Simulation summary

tetragonal RuPd in #123 by PBEsol -> density of states within about 0.4 eV of the Fermi level 1.409 states/eV per atom, shear modulus (Hill average) 129.3 GPa, Young's modulus (Hill average) 335.1 GPa, Drude plasma energy (mean over directions) 7.922 eV, Drude plasma energy (in the basal plane) 7.779 eV, Drude plasma energy (along c) 8.198 eV
ScZnSi in P-6m2, neutral B interstitial, 36-atom cell by PBE -> density of states within about 0.4 eV of the Fermi level 0.455 states/eV per atom
ilmenite-type LiNbO3 in R-3 by CHGNet 0.3.0+D3(BJ) (machine-learned potential) -> volume 11.1 Å³ per atom [measured: volume 11.26 Å³/atom (diffraction)]
monoclinic Ta3Ge5Si in #5 by PBE -> energy of formation -0.25 eV per atom
orthorhombic Ta2NbC3 in #71, (010) slab, 9.0 Å film by PBE -> theoretical band gap 0.00 eV
NbOI2 in C2, sheet, 3 layers by HSE06@PBE -> theoretical smallest direct gap 1.821 eV
TaMoSe4, As at the Se position (As_Se) (next to 1 Mo and 2 Ta) in a sheet, 1 in 24 by r2SCAN (remark: doubtful: it includes the strain energy of another functional's geometry) -> substitution energy 1.74 eV
beta-trisilicon tetranitride in #176, (0001) slab, 4.4 Å film by HSE06 -> theoretical band gap 2.40 eV [measured: bulk Si3N4 (amorphous): band gap 5.0 eV (298 K)]